* copper chromium diselenide (CuCrSe2) (space group R-3m, #166): GGA-PBE mean atomic volume 18 Å^3/atom; vs lab value: CuCrSe2 (R3m): volume 18.89 Å³/atom (diffraction)
* PtNi3 (space group C2/m, #12), -0.5% uniaxial strain along [001]: PET-OMat-S (machine-learned potential) strain energy Es 0.232 meV/atom, applied uniaxial stress (σ > 0 for tension) -1.190 GPa
* SrCaTi2O6 (space group I-42m): vdW-DF2 theoretical minimum direct band gap 2.277 eV
* SrInVO4 (space group I4mm, #107), at 7.5 GPa: SCAN (remark: doubtful: the cells may be in different spin or electronic states, so their differences needn't come from the stated change) magnetization M 0.2 μB per atom
* ZrNi4Zn (space group F-43m), -0.8% uniaxial strain along [001]: LDA mean atomic volume 12 Å^3/atom
* Sc4GaN5 (space group C2/m, #12): GGA-PBE hole conductivity effective mass (directional harmonic mean) 0.431 m_e
* cubic magnesium dioxide, +0.5% biaxial strain in the (110) plane: LDA theoretical electronic band gap 3.9 eV; vs lab value: MgO2 (Pa-3): optical gap 4.41 eV (nanostructure, UV-Vis absorption)
* MgZnSSe (space group P3m1, #156), +1.5% biaxial strain in the (0001) plane: GGA-PBE theoretical electronic band gap 1.6 eV
* BiSb3Se3Te3, nanosheet, +1.2% biaxial strain in its plane: MACE-MPA-0 (machine-learned potential) strain energy Es 1.760 meV/atom, mean in-plane stress (σxx + σyy)/2 (negative in compression) 0.728 N/m
* GST-124 (GeSb2Te4) (space group I-4m2, #119): PET-MAD-S 1.6 (machine-learned potential) mean atomic volume 32 Å^3/atom
* Cu2InGaSe4 (space group I-4, #82), +3% biaxial strain in the (001) plane, other dimensions held: CHGNet 0.3.0 (machine-learned potential) strain energy Es 14.94 meV/atom, mean in-plane stress σ∥ (positive = tensile) 3.066 GPa
* elemental antimony (Sb) (space group Pm-3m, #221): r²SCAN density of states N(E) averaged over approximately EF ± 0.2 eV 0.477 states/eV per atom, mean carrier speed at the Fermi energy 16.10 10⁵ m/s